Calculated properties

| Formula | Symmetry | Method | Theoretical band gap [eV] | experiment |
|---|---|---|---|---|
| LiAg3Mg4Zn4Al4O16 | #1 | HSE06 hybrid DFT | 2.7 | - |
| ZnInF3 | #221 | G0W0 with spin-orbit coupling | 4.9 | - |
| Hf3C2Sb2 | #166 | r2SCAN meta-GGA | 0.0 | - |
| As2S5 | Fdd2 | HSE06 hybrid DFT | 3.0 | As2S5 (amorphous): optical gap 2.2 eV (optical absorption edge) |
| alpha-tellurium dioxide | #92 | HSE06 hybrid DFT | 4.2 | band gap 3.58 eV (powder, 295 K, diffuse reflectance) |
| LiTlBa2Te3 | Cmce | HSE06 hybrid DFT | 1.5 | - |
| Sr3PbO4 | #42 | HSE06 hybrid DFT | 3.4 | - |
| zinc oxide (ZnO) | #223 | HSE06 hybrid DFT | 2.7 | ZnO (P63mc): band gap 3.44 eV |